{"formula": "beta-SnF2", "sg": "P212121", "expt.": "a = 4.989, b = 5.139, c = 8.478 Å (diffraction, on the paper's own axes); SnF2 (C2/c): density = 4.85 g/cm³ (293 K)", "xc": "PBEsol", "lattice constant a [Å]": 5.032, "lattice constant b [Å]": 5.066, "lattice constant c [Å]": 8.248, "density [g/cm³]": 4.950, "mean distance to the nearest neighbour [Å]": 2.107}
{"formula": "orthorhombic Pb2SbVO6", "sg": "Pmm2", "xc": "LAK", "density of states within about 0.2 eV of the Fermi level [states/eV per atom]": 0.153, "spin polarisation near the Fermi level [%]": 46.34, "largest spin moment on one atom [μB]": 0.975}
{"formula": "orthorhombic Mn2PAs", "sg": "Pmc21", "xc": "PBE", "volume [Å³ per atom]": 13.1}
{"formula": "Cu2AsBr", "sg": "P3m1", "xc": "PBE+D3(BJ)", "volume [Å³ per atom]": 20.2}
{"formula": "rhombohedral Ga3Al2PAs4", "sg": "R3m", "case": "+1% uniaxial strain along [0001]", "xc": "TPSS", "theoretical smallest direct gap [eV]": 0.956}
{"formula": "rhombohedral GaBi", "sg": "R-3m", "xc": "PBEsol", "volume [Å³ per atom]": 25.4}
{"formula": "tetragonal Y3Sn6N11", "sg": "P4bm", "case": "on the lattice of Y3Ge6N11", "xc": "HSE06@PBE", "theoretical band gap [eV]": 1.93}
{"formula": "monoclinic Sn3SiO8", "sg": "P2/m", "case": "at 20 GPa", "xc": "GLLB-SC", "hole mass (harmonic mean over directions) [m_e]": 2.277}